Simulation summary

GeMoTe3, 2D form | PBE (remark: not the ground state; doubtful: a missing or small moment may come from starting with too little spin, or none) | conduction band minimum below the vacuum level 4.44 eV
TiWCu3Ni3 (Pmm2) | PBEsol | calculated bandgap 0.00 eV
CdSnO2 (P21/m), at 2 GPa | PET-MAD-S 1.6+D3(BJ) (machine-learned potential) | volume per atom 16.1 Å^3/atom
wurtzite AlN, +1.6% [0001] uniaxial strain | revPBE | m_e* 0.29 mₑ
γ-TiCu (P4/nmm), at 4 GPa | PBE | lattice parameter a 3.092 Å | c-axis lattice parameter 5.874 Å | theoretical density 6.589 g/cm^3 | mean distance to the closest neighbouring atom 2.581 Å | distance from copper to the closest atom in its first coordination shell 2.543 Å | d_max from Cu to its first coordination shell 3.133 Å [experiment: TiCu (amorphous) at ambient pressure: density 6.25 g/cm³; TiCu (γ, B11, P4/nmm) at ambient pressure: a = 3.12, c = 5.9 Å]
ordered Hf0.5Ti0.5O2 (I-4m2), +1.2% isotropic strain within the (001) plane | PBEsol | lowest ω_opt(Γ) (< 0 if imaginary) -154.9 cm^-1 | relative permittivity ε_r (electronic contribution, averaged over directions) 5.447 | mean long-wavelength refractive index 2.334 | optical anisotropy Δn (n_e − n_o) -0.141 [experiment: Hf0.5Ti0.5O2 (orthorhombic, Pbcn): refractive index 2.08 (film, at 550 nm, as deposited, XPS Hf:Ti 0.48:0.52)]
Sn4GeSeTe4 (R3m), +2.4% isotropic strain within the (0001) plane | PBEsol | volume per atom 29.8 Å^3/atom
HfPtSe2Te2 (P2/m), at 4 GPa | PBE+D3(BJ) | volume per atom 22.7 Å^3/atom
In3AlGa2Se6, sheet, +4.8% biaxial strain in its plane | rVV10 (remark: doubtful) | conduction band minimum below the vacuum level 5.23 eV
Li2GeS3 (Cmc21) | r²SCAN | volume per atom 20.3 Å^3/atom
ordered Ga0.5Al0.5N (P3m1) | HSEsol+SOC | calculated minimum direct band gap 4.123 eV
Ba3Al3SiGe2 (R32) | PBE+D3 | calculated bandgap 0.00 eV
ScAl2N3 (Cm), +1.2% [100] uniaxial strain | PBE | volume per atom 12.0 Å^3/atom
β-Li2BeSiO4, +0.75% [010] uniaxial strain | PBEsol | E(ε) − E(0) 0.210 meV/atom | applied uniaxial stress (σ > 0 for tension) 1.299 GPa
RbLiTaNbO6 (R3m) | PBEsol | aggregate shear-wave velocity V_S 2.730 km s⁻¹ | θ_D from the mean sound velocity 390.8 K
Na4HgSb2 (R-3m) | PBEsol | hole effective mass m_h* harmonically averaged over directions 0.499 mₑ
ordered TiSe0.25S1.75, 2D form, uniaxial Δa/a_0 = +0.75%, with a the shortest lattice vector | PBEsol (remark: doubtful: the cells may differ in a second way, such as a distortion that only some of them made, so their differences needn't come from the stated change) | calculated bandgap 0.00 eV
K6Si2O7 (P21/c), at 8 GPa | MACE-MPA-0 (machine-learned potential) | volume per atom 15.4 Å^3/atom [experiment: K6Si2O7 (P21/c) at ambient pressure: volume 17.05 Å³/atom (diffraction)]
Rb2Sn2O5 (P4/mmm) | PBE | bulk modulus B 72 GPa
α-Al | PBEsol | volume per atom 16.2 Å^3/atom [experiment: volume 16.60 Å³/atom (diffraction)]
Ag4Ga4SSe7 (P3m1), at 2 GPa | rev-vdW-DF2 | theoretical density 5.700 g/cm^3 | mean distance to the closest neighbouring atom 2.484 Å | average distance from the Ag site to the atoms in its nearest-neighbour shell 2.497 Å
YScGa4N6 (Cm), +1.6% biaxial strain in the (100) plane, other dimensions held | r²SCAN | m_e* 0.41 mₑ
NaSrNbBiO6 (F-43m) | revPBE (remark: doubtful: it includes the strain energy of another functional's geometry) | heat of formation -1.93 eV/atom
WMoSe2Te2 (P3m1), -0.75% [11-20] uniaxial strain | r²SCAN | calculated minimum direct band gap 1.223 eV
ordered Sc0.5Al0.5N (P4/mmm), -1% isotropic strain within the (110) plane | PET-OMat-S (machine-learned potential) | E(ε) − E(0) 2.925 meV/atom | avg. in-plane stress (+ = tension) -4.640 GPa
CdGeN2 (P21/c), using the ZnGeN2 cell parameters | PBE | mean distance to the closest neighbouring atom 1.892 Å | avg. NN distance at the Cd site (4 neighbors) 2.151 Å
AgCu3Ru2S6 (C2/m) | PBE | theoretical density 4.848 g/cm^3 | mean distance to the closest neighbouring atom 2.221 Å | lattice parameter a 6.309 Å | cell parameter along the b axis 10.98 Å | c-axis lattice parameter 7.250 Å | β (conventional cell) 109.1 °
SrZrFe4 (F-43m), at 12 GPa | PBE (remark: doubtful) | magnetic moment per atom 1.03 μ_B/atom
ordered Hf0.5Zr0.5N (P4/mmm) | PBEsol | volume per atom 11.6 Å^3/atom
PbSi4CGe4 (R3m) | LDA+SOC | calculated bandgap 0.00 eV
ScP2S4I (P4/mmm) | PET-MAD-S 1.6 (machine-learned potential) | heat of formation -0.56 eV/atom
MnFe2Pd4Pt5 (Pmm2), +2% [010] uniaxial strain | CHGNet 0.3.0 (machine-learned potential) | E(ε) − E(0) 0.800 meV/atom | applied uniaxial stress (σ > 0 for tension) 0.720 GPa